Crystal & Space group & experiment & Method & Remark & Result \\
\hline
mohite (Cu2SnS3) & - & - & PET-OMAD, harmonic, on a structure that the potential relaxed and DFT didn't & without LO-TO splitting & highest optical phonon frequency at Γ 342 cm⁻¹ \\
fluorite ThO2 & - & band gap 5.5 eV (approximate) & HSEsol & - & theoretical Eg 6.0 eV \\
marcasite-type OsP2 & No. 58 & a = 5.101, b = 5.902, c = 2.918 Å (on the paper's own axes) & revPBE & - & a-axis lattice constant 5.142 angstrom; lattice parameter b 5.950 angstrom; lattice constant c 2.958 angstrom \\
B2 MgAg & - & volume 17.64 Å³/atom (diffraction) & MS2 & - & cell volume per atom 18 Å³/atom \\
Ba & No. 229 & a = 5.02 Å (bcc) & HSEsol & - & a-axis lattice constant 5.014 angstrom \\
tetragonal U3Si & - & volume 19.77 Å³/atom (diffraction) & DFT (PBEsol) & - & cell volume per atom 18 Å³/atom \\
chalcopyrite ZnSiP2 & - & formation enthalpy -123.9 kJ/mol & r2SCAN+D4 & - & formation energy -0.4 eV atom⁻¹ \\
CsYCdSe3 & No. 63 & a = 4.239, b = 15.819, c = 11.064 Å (153 K, diffraction, on the paper's own axes) & DFT (PBE) & - & a-axis lattice constant 4.303 angstrom; lattice parameter b 16.362 angstrom; lattice constant c 11.199 angstrom \\
perovskite KZnF3 & Pm-3m & volume 13.29 Å³/atom (diffraction) & vdW-DF2 & - & cell volume per atom 14 Å³/atom \\
La3Si2 & No. 127 & - & r2SCAN0 & - & formation energy -0.8 eV atom⁻¹ \\
ZrSe3 & No. 11 & volume 23.74 Å³/atom (diffraction) & RPBE & - & cell volume per atom 30 Å³/atom \\
rock-salt RbI & No. 225 & refractive index 1.6474 (cubic, at 589 nm, 298 K) & revPBE+D3 & of the electrons alone, at long wavelengths & refractive index 1.65; double refraction 0.000 \\
CuCd(SeO3)2 & No. 14 & - & DFT (PBE) & in its own antiferromagnetic order & net magnetic moment μ 0.0 Bohr magnetons per atom \\
Cd3As2 & No. 142 & formation enthalpy -41.84 kJ/mol (tetragonal, 298 K) & r2SCAN+rVV10 & - & formation energy -0.2 eV atom⁻¹ \\
CrOCl & No. 59 & bulk modulus 29 GPa (orthorhombic FeOCl-type layered ambient phase, single crystal, single-crystal x-ray diffraction in diamond anvil cell) & HSEsol & - & bulk elastic modulus 31 GPa \\
Ba5(BO3)3F & Pnma & optical gap 5.3 eV (orthorhombic, Sr5(BO3)3F type, single crystal, 300 K, optical absorption) & r2SCAN0 & - & theoretical Eg 6.7 eV \\
TiOCl & No. 59 & formation enthalpy -184.2 kcal/mol (298 K) & rev-vdW-DF2 & - & formation energy -2.5 eV atom⁻¹ \\
Y3Sc2Al3O12 & No. 230 & volume 11.55 Å³/atom (diffraction) & r2SCAN0 & - & cell volume per atom 12 Å³/atom \\
YB4 & No. 127 & a = 7.09, c = 4.01 Å (tetragonal D1e) & B3LYP & - & a-axis lattice constant 7.112 angstrom; lattice constant c 4.038 angstrom \\
Cs3Sb2I9 & No. 164 & a = 8.42, c = 10.386 Å & r2SCAN0 & - & a-axis lattice constant 8.527 angstrom; lattice constant c 10.482 angstrom \\
GdAl2 & Fd-3m & saturation moment per atom 2.3 μB (MgCu2 type (C15), 0 K) & B3LYP & - & net magnetic moment μ 2.4 Bohr magnetons per atom \\
Li2In2SiSe6 & Cc & - & RPBE & - & formation energy -0.7 eV atom⁻¹ \\
BaCuB2O5 & No. 5 & - & revPBE & - & Cu spin moment 0.60 μB \\
KTP-type RbTiO(AsO4) & - & volume 14.78 Å³/atom (10 K, diffraction) & PBE+D3 & - & cell volume per atom 15 Å³/atom \\